Q: What does DFT (PBEsol) give for Fe2CoPt5 in P4/mmm, tetragonal (at the lattice parameters of Fe2CoNi5)?
A: The net magnetic moment μ is 0.93 μ_B/atom.

Q: What does DFT (PBEsol) give for Mg5Cd2O7 in R-3m, rhombohedral (at the lattice parameters of Mg5Zn2O7)?
A: The calculated VBM–CBM gap is 2.65 eV.

Task: estimate the DFT-LDA result for Cs2TaNbO6 in P4/mmm, tetragonal (remark: doubtful).
Answer: electron effective mass m* 0.40 m_0

Q: What does DFT (PBE) give for BaCaTi2O6 in Fm-3m, cubic?
A: The formation enthalpy is -3.07 eV atom⁻¹.

Task: estimate the DFT (PBE) result for WMo in R3.
Answer: D(E) averaged from about 0.2 eV below to about 0.2 eV above EF 0.423 states/eV per atom

Measurements on LiTaO3 (R3c) find a band gap of 4.64 eV (optical absorption edge).
Q: What does HSE06@PBE give for LiTaO3 in Cmcm?
A: The calculated VBM–CBM gap is 5.57 eV.

Q: What does DFT (PBE) give for MoNiCu in P3m1, trigonal (at the lattice parameters of CoNiCu)?
A: The calculated VBM–CBM gap is 0.00 eV.

Task: estimate the SCAN result for HfSiC2 in P63mc.
Answer: cell volume per atom 12.9 Å^3/atom

Q: What does DFT (PBEsol) give for Mg3PAs in Pmm2 (+3% biaxial strain in the (010) plane) (remark: without LO-TO splitting)?
A: The top zone-centre optical mode is 347 cm⁻¹.

Task: estimate the DFT-LDA result for KLaTi2O6 in P4/mmm.
Answer: cell volume per atom 11.5 Å^3/atom

Task: estimate the vdW-DF2 result for a sheet of MoSe2.
Answer: min. optical phonon freq. at Γ (imag. as negative) 145.4 cm⁻¹

Q: What does r2SCAN meta-GGA give for TiMoCu in F-43m, cubic?
A: The formation enthalpy is 0.95 eV atom⁻¹.